Q: What does DFT-PBEsol give for Sc₂AlN₃ (space group Immm, no. 71) (remark: doubtful: it includes the strain energy of another functional's geometry)?
A: The formation enthalpy is -1.73 eV/atom.

Q: What does DFT-PBE give for Pd2Au (space group Cmcm) (at 4 GPa)?
A: The density of states within about 0.2 eV of the Fermi energy is 1.205 states/eV per atom.

Task: estimate the PBE0@PBE result for GaAlN2 (space group R3m) (+0.75% uniaxial strain along [11-20]).
Answer: computed Eg (direct) 4.614 eV

Task: estimate the PET-OMat-S (machine-learned potential) result for colquiriite lithium calcium aluminum fluoride (-1.5% biaxial strain in the (0001) plane).
Answer: elastic strain energy 1.838 meV/atom and mean in-plane stress σ∥ (positive = tensile) -1.662 GPa

Task: estimate the DFT-PBE result for SrLuAl₄Ge₄ (space group P2/m, no. 10).
Answer: density of states within about 0.2 eV of the Fermi energy 0.210 states/eV per atom

Task: estimate the DFT-r2SCAN result for Sc₂BiAlO₆ (space group P6̄m2, no. 187).
Answer: cell volume per atom 12.9 Å³/atom

Task: estimate the MEAM (force field) result for MnFe₂ (space group Fmmm, no. 69) (+3% shear strain between [001] and [100]).
Answer: elastic strain energy 3.001 meV/atom and shear stress 2.695 GPa

Task: estimate the DFT-PBE result for TiW₂NbSi₄ (space group Pmm2, no. 25).
Answer: cell volume per atom 15.3 Å³/atom

Task: estimate the revTPSS result for ZrNiGe2 (space group Pmc21).
Answer: computed VBM–CBM gap 0.00 eV

Task: estimate the GFN1-xTB (tight binding) result for Ti₄AlN₃ (space group P6₃/mmc, no. 194) (-1.2% uniaxial strain along [11-20]).
Answer: elastic strain energy 1.145 meV/atom and σ_uniaxial (tensile > 0) -3.154 GPa

Task: estimate the DFT-PBEsol result for Sr₂MnTeO₆ (space group I4/m, no. 87) (remark: not the ground state).
Answer: magnetic moment per atom 0.50 μ_B/atom

Experimentally, Pt3Ga (Pm-3m) has a = 3.892 Å (γ', AuCu3 type).
Q: What does DFT-PBEsol give for L12 Pt₃Ga (space group Pm3̄m, no. 221)?
A: The unit-cell parameter a is 3.889 Å, the mass per unit volume is 18.49 g/cm^3, the average nearest-neighbor distance is 2.750 Å, the d_min(Ga–first shell) is 2.750 Å and the distance from Ga to its farthest first-shell neighbor is 2.750 Å.

Task: estimate the DFT-PBE result for Ba3PBi (space group P-6m2) (remark: doubtful: the gap is so narrow that the bands may be inverted).
Answer: average electron effective mass 0.18 m0

Task: estimate the AM05 result for a nanosheet of SnPtSe₄.
Answer: computed Eg (direct) 1.282 eV

Task: estimate the DFT-PBEsol result for IrAgGa₆ (space group P6̄m2, no. 187) (at 4 GPa).
Answer: computed VBM–CBM gap 0.00 eV

Q: What does PET-OMAD-S (machine-learned potential) give for Li₄Na₂HgPb (space group P4/mmm, no. 123) (+1.6% biaxial strain in the (001) plane)?
A: The cell volume per atom is 20.8 Å³/atom.

Q: What does DFT-PBEsol give for ordered Hf₀.₅Ti₀.₅N (space group Cm, no. 8)?
A: The density of states within about 0.4 eV of the Fermi energy is 0.383 states/eV per atom and the energy difference ΔE with respect to the C2/m ordered configuration is -0.773 meV/atom.

As measured, unstrained LiBO2 (P21/c) has an optical gap of 7.56 eV (vacuum-UV transmission cutoff).
Task: estimate the DFT-PBEsol result for tetragonal lithium metaborate (-1.5% uniaxial strain along [001], other dimensions held).
Answer: computed VBM–CBM gap 7.19 eV

Task: estimate the revPBE result for a sheet of NiSnO2Cl2 (+1.5% uniaxial strain along a shortest lattice vector, other dimensions held).
Answer: largest on-site spin moment 1.566 μ_B, elastic strain energy 1.565 meV/atom and uniaxial stress as force per unit width (positive for tension) 1.617 N/m

Task: estimate the DFT-PBEsol result for Na₂W₃O₉ (space group P3̄m1, no. 164).
Answer: cell volume per atom 12.3 Å³/atom

Task: estimate the DFT-PBEsol result for Na3NbO8 (space group I-42m).
Answer: cell volume per atom 12.3 Å³/atom

Task: estimate the DFT (LDA) result for PtIn₂ (space group I4/mcm, no. 140) (on the lattice of PtTl2) (remark: doubtful).
Answer: density of states within about 0.2 eV of the Fermi energy 0.356 states/eV per atom

Q: What does HSE06@PBE give for a nanosheet of In₂GaSe₃?
A: The electron affinity is 3.83 eV.

Task: estimate the DFT-PBEsol result for TiWC₂ (space group P4/mmm, no. 123).
Answer: bulk elastic modulus 339 GPa

Measurements on KPt2S3 (R-3m) find a volume of 22.63 Å³/atom (diffraction).
Task: estimate the DFT-PBEsol result for KPt2S3 (space group R-3m).
Answer: cell volume per atom 22.8 Å³/atom

When ZrH (P42/mmc) at ambient pressure is measured, the volume is 13.01 Å³/atom (diffraction).
Q: What does DFT (LDA) give for gamma-ZrH (space group P42/mmc) (at 12 GPa)?
A: The cell volume per atom is 11.4 Å³/atom.

Task: estimate the vdW-DF-C09 result for AgNi₃Al₄ (space group P4/mmm, no. 123).
Answer: density of states within about 0.2 eV of the Fermi energy 0.324 states/eV per atom

Task: estimate the PET-OMat-S (machine-learned potential) result for TaNbNi6 (space group P4/mmm).
Answer: frequency of the lowest Γ-point optical mode (negative values denote imaginary frequencies) 112.2 cm^-1

Measurements on NbRu (Pm-3m) find a volume of 16.14 Å³/atom (diffraction).
Q: What does rSCAN give for B2 NbRu (space group Pm3̄m, no. 221)?
A: The cell volume per atom is 15.9 Å³/atom.

Q: What does DFT-PBE give for Ti3Pd4NiSi8 (space group Pm) (-1% uniaxial strain along [100])?
A: The unit-cell parameter a is 4.878 Å, the b lattice parameter is 3.591 Å, the lattice parameter c is 13.48 Å, the mass per unit volume is 6.050 g/cm^3, the average nearest-neighbor distance is 2.433 Å and the d_min(Si–first shell) is 2.343 Å.

Task: estimate the GFN1-xTB (tight binding) result for Ga4AlPAs4 (space group I-4m2).
Answer: cell volume per atom 23.2 Å³/atom

Task: estimate the DFT-PBE result for Fe₂Co₃Ni₃ (space group Pmmm, no. 47).
Answer: cell volume per atom 11.1 Å³/atom